Computed values

formula; space group; system; experiment; method; remark; result
Mo4S3; R-3m; -; -; PBE+D3(BJ); -; E_f -0.2 eV atom⁻¹
BeCd2HgSe4; Pmm2; -; -; MACE-MPA-0+D3(BJ) (machine-learned potential); -; E_f -0.5 eV atom⁻¹
α-Ti; -; -; a = 2.95, c = 4.67 Å (hcp), density 4.51 g/cm³ (hex); PBE; -; "cell length a 2.939 angstrom; c-axis length 4.651 angstrom; density 4.570 g/cm^3; nearest-neighbor distance averaged over all atoms 2.879 angstrom; shortest Ti–neighbor distance in the first coordination shell 2.879 angstrom; d_max from Ti to its first coordination shell 2.939 angstrom"
O4TiV; Cmmm; -2% uniaxial strain along [010]; -; PBE; -; average volume per atom 10 Å³ per atom
AlAs3B2; P3m1; -; -; r2SCAN+rVV10; -; average DOS within approximately ±0.4 eV of the Fermi level 0.188 states/eV per atom
MgZn2S2Te; Imm2; -; -; PBEsol+D3; -; electron effective mass 0.16 m₀
CoNiSi4; P4/mmm; -2.25% uniaxial strain along [100]; -; GFN1-xTB (tight binding); -; "total energy per atom referenced to zero strain 2.695 meV per atom; uniaxial stress (tension positive) -2.475 GPa"
Au3In2Sn; C2/m; -; -; PET-OMat-S (machine-learned potential); without LO-TO splitting; highest optical phonon frequency at Γ 147 cm-1
Cu7Ni; Cmmm; -; -; GFN1-xTB (tight binding); -; incompressibility 75 GPa
Ag6Cu6SbSn3; Pmm2; -3% biaxial strain in the (001) plane; -; PBEsol; -; "cell length a 4.376 angstrom; lattice parameter b 5.609 angstrom; c-axis length 10.46 angstrom; density 9.743 g/cm^3; nearest-neighbor distance averaged over all atoms 2.716 angstrom; shortest Ag–neighbor distance in the first coordination shell 2.679 angstrom"
GeO6Si2; C2; +2.4% uniaxial strain along [001]; -; GLLB-SC; doubtful; mh* (harmonic average over directions) 3.494 m₀
wurtzite OZn; -; -; hole mass 0.59 m_e (wurtzite); PBE+D3(BJ); -; mh* (harmonic average over directions) 0.427 m₀
GeSn; F-43m; at 6 GPa; -; PBE; -; "cell length a 6.006 angstrom; density 5.867 g/cm^3; nearest-neighbor distance averaged over all atoms 2.601 angstrom; shortest distance between tin and a neighbouring atom 2.601 angstrom"
galena (PbS); Fm-3m; +1.5% uniaxial strain along [001]; unstrained PbS (rocksalt, Fm-3m): smallest direct gap 0.41 eV (300 K); PBE; -; calculated lowest direct bandgap 0.346 eV
GaP; R-3m; -; GaP (F-43m): shear modulus 56.5 GPa, Young's modulus 139 GPa (polycrystal, 298 K), Poisson's ratio 0.31 (single crystal), Knoop hardness 9.45 GPa (25 g load, varies by ±1550 MPa with indenter orientation), longitudinal speed of sound 6.32 km/s (298 K); PET-MAD-S 1.6 (machine-learned potential); -; "Hill shear modulus 50.71 GPa; Hill-averaged Young's modulus 124.8 GPa; ΔE (vs. Pa-3 phase) -55.41 meV per atom; ν_VRH 0.231; Vickers hardness (empirical model) 7.657 GPa; longitudinal sound velocity vl (polycrystalline) 5.930 km/s"
AlGaIn2P4; P-4m2; -1% biaxial strain in the (001) plane; -; LDA; -; mh* (harmonic average over directions) 0.198 m₀
wurtzite AsGa; P63mc; -; AsGa (P63mc): highest zone-centre phonon 267 cm⁻¹ (nanostructure, Raman scattering at room temperature); SevenNet-l3i5 (machine-learned potential); without LO-TO splitting; highest optical phonon frequency at Γ 218 cm-1
wurtzite CdS; P63mc; -; volume 25.12 Å³/atom (diffraction); r2SCAN; -; average volume per atom 25 Å³ per atom
Cu2InO4Sc; P-3m1; -1% biaxial strain in the (0001) plane; -; PBEsol; -; average volume per atom 13 Å³ per atom
CaPbZrTiO6; Pm; +1% biaxial strain in the (010) plane; -; PBEsol; doubtful; electron effective mass 1.01 m₀
Bi2Te4Zn; -; two-dimensional (2D) nanosheet, +2.4% biaxial strain in its plane; -; LDA; -; ionization potential (IP) 5.3 eV
Mo2NbS8Ta; P-6m2; at 1 GPa; -; r2SCAN+D3(BJ); -; ΔV/V -1.976 %
Ge3In4O14Si; R-3m; -; -; PBE; -; "cell length a 6.956 angstrom; c-axis length 16.80 angstrom; density 6.575 g/cm^3; nearest-neighbor distance averaged over all atoms 1.938 angstrom; shortest Ge–neighbor distance in the first coordination shell 1.901 angstrom; d_max from Ge to its first coordination shell 1.922 angstrom"
NiSi2Zr; Pmn21; -; -; LDA (VWN); -; average DOS within approximately ±0.2 eV of the Fermi level 0.293 states/eV per atom
Mo; Im-3m; -; volume 15.59 Å³/atom (diffraction); r2SCAN; -; average volume per atom 16 Å³ per atom
CSi5Sn2; Cmm2; -3% uniaxial strain along [100]; -; r2SCAN; -; average volume per atom 20 Å³ per atom
LuNiO3; Pnma; -; -; r2SCAN; -; calculated band gap on the k-point mesh, which may exceed the true gap (0 if below 0.1 eV) 0.00 eV
Li2MnF4; Cmmm; -; -; PBEsol; -; lowest zone-center optical phonon frequency (negative if imaginary) 90.32 cm-1
InGa5As3Bi3; P3m1; -; -; WC; -; average volume per atom 29 Å³ per atom
4H-Cu; -; +0.5% uniaxial strain along [11-20]; unstrained Cu (Fm-3m): volume 11.50 Å³/atom (diffraction); EAM (force field); -; average volume per atom 12 Å³ per atom
O2SnZn; P4mm; -; -; PBE+D3(BJ); doubtful; mh* (harmonic average over directions) 1.005 m₀
Co6NbTa; P-6m2; +1.2% uniaxial strain along [1-100]; -; PBEsol; -; "average DOS within approximately ±0.2 eV of the Fermi level 0.960 states/eV per atom; total energy per atom referenced to zero strain 1.738 meV per atom; uniaxial stress (tension positive) 4.064 GPa"